L12 Ni$_3$Fe, substitutional rhenium on the iron site (ReFe), 1 out of 8 by hybrid DFT (HSE06) -> electronic density of states near the Fermi level (within about 0.4 eV) 0.223 states/eV per atom, spin polarisation near the Fermi level -5.94 %, total spin moment m$_s$ of the cell 47.58 μ_B, largest single-site spin moment (m$_{max}$) 3.577 μ_B
PtAu in No. 194 by DFT (PBEsol) -> electronic density of states near the Fermi level (within about 0.4 eV) 0.722 states/eV per atom
LaAl$_4$ in No. 139, neutral aluminum monovacancy (VAl) (5-fold site), 25-atom supercell by r²SCAN+rVV10 -> electronic density of states near the Fermi level (within about 0.4 eV) 0.424 states/eV per atom
Ga$_2$Al$_6$N$_7$P in No. 156 by SG4 -> electronic density of states near the Fermi level (within about 0.4 eV) 0.068 states/eV per atom
La$_6$RhSb$_2$ in No. 157, substitutional lead on the antimony site (PbSb), 1 out of 6 by DFT (PBEsol) -> electronic density of states near the Fermi level (within about 0.4 eV) 1.196 states/eV per atom
keithconnite (Pd$_{20}$Te$_7$) by DFT (PBEsol) -> electronic density of states near the Fermi level (within about 0.4 eV) 0.437 states/eV per atom
VMoSb$_4$ in No. 8 by hybrid DFT (HSE06) -> electronic density of states near the Fermi level (within about 0.4 eV) 0.312 states/eV per atom
Pt$_5$AlSn in No. 123, neutral platinum monovacancy (VPt) (11-fold site), 28-atom supercell by HSE12s -> electronic density of states near the Fermi level (within about 0.4 eV) 0.326 states/eV per atom
WIrRh$_2$ in No. 38, substitutional molybdenum on the tungsten site (MoW) (site 2 of 2), 1 out of 8 by SCAN+rVV10 -> electronic density of states near the Fermi level (within about 0.4 eV) 0.634 states/eV per atom
ScPb in Pnma by optB86b-vdW -> electronic density of states near the Fermi level (within about 0.4 eV) 0.711 states/eV per atom
Ti2Pt in I4/mmm, Co substituting for Pt, 1 in 9 by DFT (r2SCAN) -> electronic density of states near the Fermi level (within about 0.4 eV) 0.653 states/eV per atom
A15 niobium-germanium, substitutional zinc on the niobium site (ZnNb), 1 out of 24 by HISS -> electronic density of states near the Fermi level (within about 0.4 eV) 0.632 states/eV per atom
Ga$_7$Al$_3$ in No. 2, neutral gallium monovacancy (VGa) (site 1 of 4), 30-atom supercell by DFT (r2SCAN) -> electronic density of states near the Fermi level (within about 0.4 eV) 0.376 states/eV per atom
NbCo3Al2 in P4/mmm by AM05 -> electronic density of states near the Fermi level (within about 0.4 eV) 0.626 states/eV per atom
double perovskite La2ZnIrO6 by DFT (PBEsol) -> electronic density of states near the Fermi level (within about 0.4 eV) 0.528 states/eV per atom, spin polarisation near the Fermi level -30.49 %, largest single-site spin moment (m$_{max}$) 0.437 μ_B [measured: ordered moment 0.87 μB (monoclinic double perovskite, for Ir, 1.8 K, neutron powder diffraction)]
L12 AuCu$_3$ in No. 221, substitutional rhenium on the gold site (ReAu), 1 out of 8 by DFT (PBEsol) -> electronic density of states near the Fermi level (within about 0.4 eV) 0.378 states/eV per atom
Zr5AlPb2 in C2/c, Sn substituting for Al, 1 in 4 by hybrid DFT (HSE06) -> electronic density of states near the Fermi level (within about 0.4 eV) 0.669 states/eV per atom
WPd$_4$ in No. 87 by DFT (r2SCAN) -> electronic density of states near the Fermi level (within about 0.4 eV) 0.654 states/eV per atom
Ba$_3$ZrRu$_2$O$_9$ in No. 194, substitutional antimony on the ruthenium site (SbRu), 1 out of 4 by DFT (r2SCAN) -> electronic density of states near the Fermi level (within about 0.4 eV) 0.412 states/eV per atom
VPt12Pd3 in P4/mmm by rev-vdW-DF2 -> electronic density of states near the Fermi level (within about 0.4 eV) 1.350 states/eV per atom
Ca3Mg2Al in P2/m by rev-vdW-DF2 -> electronic density of states near the Fermi level (within about 0.4 eV) 0.653 states/eV per atom
Sn2Si6C5Ge3 in Pm, neutral Si vacancy (site 6 of 6), 32-atom cell by DFT (LDA) -> electronic density of states near the Fermi level (within about 0.4 eV) 0.146 states/eV per atom
Zr$_5$Pb$_3$ in No. 193, substitutional scandium on the zirconium site (ScZr) (8-fold site), 1 out of 20 by hybrid DFT (HSE06) -> electronic density of states near the Fermi level (within about 0.4 eV) 0.482 states/eV per atom
Ba$_2$Zn$_3$In$_2$ in No. 12, substitutional aluminum on the zinc site (AlZn) (4-fold site), 1 out of 12 by HISS -> electronic density of states near the Fermi level (within about 0.4 eV) 0.569 states/eV per atom